First-principles data

According to HISS, the (11-20) face of PdNi5 (P-6m2) (5.1 Å film) (remark: doubtful: it includes the strain energy of another functional's geometry) has a surface energy of 1.1 J/m².
At the LDA level, a (110) film of SrCaSn (about 11 Å thick) shows an electron affinity of 3.0 eV.
At the r2SCAN level, WRu4 (I4/m) shows a volume of 14 Å³ per atom.
According to r2SCAN, a neutral Al antisite on the Sc site (AlSc) (next to 4 Ag and 4 Al) in Sc4AgAl3 (Pmmm) (32-atom cell) has a mean outward shift of the defect site's first shell of neighbours of -0.164 Å and a largest shift of a host atom of 0.249 Å.
At the MACE-MPA-0 (machine-learned potential) level, MgZn3STe3 (Pm) shows a bulk modulus of 44 GPa.
According to PBEsol, the (110) face of ZrNiCuAl (F-43m) (4.3 Å film) has an electron affinity of 4.0 eV.
According to r2SCAN, the (001) surface of CsLiCu2Br4 (I222) (13.5 Å film) has a surface energy of 0.1 J/m².
At the PET-OMat-S (machine-learned potential) level, the (11-20) face of Ru3RhCo3 (R3m) (3.9 Å film) shows a surface energy of 2.5 J/m².
According to HSE06, the (010) surface of Sr3InAlSi2 (Imm2) (4.8 Å film) has a density of states within about 0.2 eV of the Fermi level of 0.750 states/eV per atom.
According to r2SCAN+D3(BJ)-ATM, B substituting for Si in ZrSiO4 (I41/amd) (1 in 8) has a substitution energy of 4.3 eV.
At the HSE12 level, the (100) face of PtSnS (Pca21) (15.3 Å film) (remark: doubtful: it includes the strain energy of another functional's geometry) shows a surface energy of 1.2 J/m².
At the r2SCAN level, Ruddlesden–Popper Ba3Sn2O7 shows a lattice constant a of 4.148 Å and a lattice constant c of 21.56 Å. Experiment gives it a = 4.129, c = 21.46 Å (powder).
According to HSE06, In incorporated on the Mg sublattice (InMg) in Sr4Mg3 (Cmmm) (1 in 12) (remark: doubtful) has a substitution energy of -0.7 eV.
At the r2SCAN level, Si incorporated on the N sublattice (SiN) in SrNbNO2 (P4mm) (1 in 8) shows a substitution energy of 5.7 eV.
At the r2SCAN level, Sr3InO (Pm-3m) shows a volume of 28 Å³ per atom.
According to LDA, inverse Heusler Mn2CoGe (F-43m) has a density of states within about 0.2 eV of the Fermi level of 0.854 states/eV per atom, a mean Fermi velocity of 1.279 10⁵ m/s, a spin polarisation near the Fermi level of 92.68 % and a largest spin moment on one atom of 2.500 μB.
At the r2SCAN level, a neutral Mg antisite on the In site (MgIn) in Mg3Pd4In2 (P-3m1) (36-atom cell, from the pure elements) shows a formation energy of 0.0 eV.
At the r2SCAN+SOC level, Y incorporated on the Ba sublattice (YBa) in BaLaTi2O6 (P4/mmm) (1 in 4) shows a density of states within about 0.4 eV of the Fermi level of 0.321 states/eV per atom.
According to r2SCAN, a neutral Zn-on-Mn antisite in MnCoZn2 (P4mm) (32-atom cell) has a mean outward shift of the defect site's first shell of neighbours of 0.009 Å and a largest shift of a host atom of 0.040 Å.
According to optB88-vdW, the (010) face of Li2O (lithium oxide) (Pnma) (4.6 Å film) has an electron affinity of 1.7 eV.
According to r2SCAN, the (10-10) face of Sc3GaO (P63/mmc) (5.3 Å film) has a surface energy of 1.3 J/m².
According to HSE12s, the (010) face of Mg8Au3Bi2 (Cmmm) (14.6 Å film) has a work function of 4.5 eV.
At the HSE12 level, the (11-20) surface of Na4AgCl5 (R-3m) (7.9 Å film) shows a calculated smallest direct gap of 4.789 eV.
According to mBEEF, the (0001) face of YbHg3 (P63/mmc) (9.9 Å film) (remark: doubtful: it includes the strain energy of another functional's geometry) has a surface energy of 0.5 J/m².
At the r2SCAN+D3(BJ) level, a 2D form of Hf2ZrTiSe8 (P2) (1 layer) shows a cleavage energy of 0.4 J/m².
At the r2SCAN level, a (11-20)-oriented film of Sr2LaTe3 (about 9 Å thick ({110} on the underlying cubic axes)) shows a density of states within about 0.2 eV of the Fermi level of 0.358 states/eV per atom.
At the PBEsol level, Ga4PSb3 (Cm) shows a density of states within about 0.4 eV of the Fermi level of 0.057 states/eV per atom.
According to PET-MAD-S 1.6 (machine-learned potential), Mg2Y3In (P-3m1) has a shear modulus (Hill average) of 29.09 GPa, a Young's modulus (Hill average) of 72.98 GPa, an elastic constant C11 of 102.8 GPa, an elastic constant C12 of 28.89 GPa, an elastic constant C13 of 17.79 GPa and an elastic constant C33 of 111.6 GPa.
At the r2SCAN level, a neutral S-site vacancy (VS) (site 5 of 6) in ScIn3S6 (P21/m) (40-atom cell, from the pure elements) shows a formation energy of 3.3 eV.
According to PET-MAD-S 1.6 (machine-learned potential), Al3BP4 (Cm) has a bulk modulus of 94 GPa.
At the PBEsol+DMFT level, a neutral Y-on-Al antisite (12-fold site) in YMn2Al5 (I4/mmm) (32-atom cell) shows a largest lasting moment of a d shell in the paramagnet of 2.756 μB and a largest instantaneous moment of a d shell of 3.106 μB.
At the r2SCAN level, vanadium incorporated on the Nb sublattice (6-fold site) in TiNb2AlC3 (R3m) (1 in 8) shows a density of states within about 0.4 eV of the Fermi level of 0.430 states/eV per atom.